Calculated properties

Calculations on GeSnC (space group P3m1, #156) with WC yield a N(E) within ~0.2 eV of E_F of 0.374 states/eV per atom.
Calculations on CoNiTi₂O₆ (space group R3, #146) (+1.2% uniaxial strain along [0001]) with DFT-r2SCAN (remark: not the ground state) yield an a-axis length of 5.027 Å, a c lattice constant of 13.94 Å, a density of 5.051 g/cc, a ⟨d_NN⟩ of 1.903 Å, a shortest center-to-vertex distance in the O coordination polyhedron of 1.867 Å and a distance from O to its farthest first-shell neighbor of 2.168 Å.
Calculations on SnGe3Se4 (space group Cm) with DFT-PBEsol yield a shortest center-to-vertex distance in the Se coordination polyhedron of 2.662 Å and a distance from Se to its farthest first-shell neighbor of 3.041 Å.
With HSE06@PBE, we obtain for WMo₃S₈ (space group Pmm2, #25) (-2% biaxial strain in the (010) plane) a calculated electronic band gap of 1.34 eV.
Calculations on AlGa₂P₂As (space group I4̄m2, #119) with HSE06@PBE yield a calculated electronic band gap of 2.10 eV.
Calculations on a 2D form of GeSb₂Te₄ (+0.5% uniaxial strain in its plane, at right angles to a shortest lattice vector) with HSE06@PBE yield a calculated electronic band gap of 0.63 eV.
Calculations on WRuO4 (space group Cmmm) (-2.25% biaxial strain in the (100) plane) with DFT-r2SCAN yield a cell volume per atom of 10.5 Å^3/atom.
With DFT-r2SCAN, we obtain for HfZrO₄ (space group Pc, #7) a conduction-band effective mass of 1.97 m_0.
With PET-OMat-S (machine-learned potential), we obtain for ZrWC₂ (space group P4/mmm, #123) (on the lattice of ZrTaC2) a shear modulus (VRH average) of 158.8 GPa, a VRH-averaged elastic modulus E of 390.6 GPa, a single-crystal elastic constant C11 of 430.6 GPa, a single-crystal elastic constant C12 of 174.9 GPa, a single-crystal elastic constant C13 of 107.6 GPa and a single-crystal elastic constant C33 of 528.7 GPa.
Calculations on KLaTi₂O₆ (space group P4/mmm, #123) (-2.4% biaxial strain in the (001) plane) with DFT-r2SCAN yield a calculated electronic band gap of 2.39 eV.
With PBE+U, we obtain for LaMnSO₆ (space group C2/c, #15) a cell volume per atom of 12.2 Å^3/atom.
Calculations on monoclinic InGaO3 (space group C2/m) with PET-OMat-S+D3(BJ) (machine-learned potential) yield a cell volume per atom of 12.6 Å^3/atom. As measured, InGaO3 (P63/mmc) has a volume of 11.42 Å³/atom (diffraction).